Computed values

r2SCAN+U predicts that CoMnV4O12 (C2) has an E_form of -2.2 eV per atom.
HSE06 gives zirconium(IV) nitride (Zr3N4) (Pnma) an atomic volume of 12 Å³ per atom. In experiments on Zr3N4 (I-43d), the volume is 10.94 Å³/atom (diffraction).
r2SCAN gives V2Si2O7 (P-1) an E_form of -2.8 eV per atom.
r2SCAN predicts that Na2Sb4O7 (C2/c) has an atomic volume of 18 Å³ per atom. Experimentally, Na2Sb4O7 (C2/c) has a volume of 17.61 Å³/atom (diffraction).
r2SCAN predicts that Ti2AsH (Cmcm) has an E_form of -0.8 eV per atom.
r2SCAN gives YCo3B2 (P6/mmm) an atomic volume of 11 Å³ per atom. Measurements on YCo3B2 (P6/mmm) find a volume of 11.11 Å³/atom (diffraction).
r2SCAN gives Sc4CS3 (I4/mmm) a net magnetization of 0.0 μB per atom.
r2SCAN+rVV10 gives Ag2CuVTe4 (P-42m) a shear modulus of 12 GPa and a Young's modulus of elasticity of 30 GPa.